Simulation summary

Calculations on As4 Ca1 Sr5 (space group Fdd2, orthorhombic) with r2SCAN+rVV10 yield a calculated band gap of 0.24 eV. With DFT-HSE06, we obtain for Ge1 Li1 Ru1 V1 (space group F-43m, cubic) a calculated band gap of 0.93 eV. Calculations on Cu1 Ir1 Te2 (space group P-3m1, trigonal) with DFT-PBEsol yield a calculated band gap of 0.00 eV. Calculations on Cs3In13As10 (space group R3m) with DFT-HSE06 yield a calculated band gap of 0.60 eV. With G0W0 with spin-orbit coupling, we obtain for CsSrI3 (space group Cmcm) a calculated band gap of 6.03 eV. Calculations on Ge2 Se1 (space group Cmmm, orthorhombic) with DFT-HSE06 yield a calculated band gap of 0.24 eV. With G0W0 with spin-orbit coupling, we obtain for Ca2 Ge1 Sn1 Te4 (space group Pm, monoclinic) a calculated band gap of 0.97 eV. Calculations on Be4SiC3 (space group P-4m2) with DFT-HSE06 yield a calculated band gap of 1.24 eV. With DFT-HSE06, we obtain for GaO (space group Pbca) a calculated band gap of 3.11 eV. In experiments on Ca1 O11 Ta4 (P6322), the band gap is 4.4 eV (powder). Calculations on Ca1 O11 Ta4 (space group P6322, hexagonal) with DFT-HSE06 yield a calculated band gap of 5.15 eV. Calculations on Ru1 Ta3 (space group Fm-3m, cubic) with DFT-r2SCAN yield a calculated band gap of 0.00 eV. Calculations on Cr1 Ge1 Ta1 (space group P-62m, hexagonal) with DFT-PBEsol yield a calculated band gap of 0.00 eV. With DFT-HSE06, we obtain for hexagonal perovskite RbMgH3 (space group P63/mmc) a calculated band gap of 3.64 eV. With DD-RSH-CAM with spin-orbit coupling, we obtain for As1 Ga1 S1 Zn1 (space group R3m, rhombohedral) a calculated band gap of 1.80 eV. Calculations on Al3 Ge1 N5 Zn1 (space group C2221, orthorhombic) with DFT-r2SCAN yield a calculated band gap of 3.16 eV. With DFT-HSE06, we obtain for SrPbTi2S6 (space group P21/m) a calculated band gap of 1.15 eV. With r2SCANh, we obtain for AuScS2 (space group R-3m) a calculated band gap of 2.06 eV. With DFT-HSE06, we obtain for Rh2 Sc1 Te2 Tm1 (space group I-42d, tetragonal) (remark: 4f levels left out) a calculated band gap of 0.80 eV. Calculations on Cs1 La1 S2 (space group R-3m, rhombohedral) with DFT-HSE06 yield a calculated band gap of 3.32 eV. Calculations on Ge3 Nb2 Zr3 (space group P63/mcm, hexagonal) with DFT-r2SCAN yield a calculated band gap of 0.00 eV. With DFT-HSE06, we obtain for Ca3 Cu2 P4 Zn2 (space group P-3m1, trigonal) a calculated band gap of 0.65 eV. With HSE06+D3, we obtain for As1 Bi6 Sb3 (space group R3m, rhombohedral) a calculated band gap of 0.00 eV. Calculations on Y2CS (space group P63/mmc) with DFT-HSE06 yield a calculated band gap of 0.68 eV. Calculations on Al1 B2 Ga1 O6 (space group R-3, rhombohedral) with DFT-HSE06 yield a calculated band gap of 7.06 eV.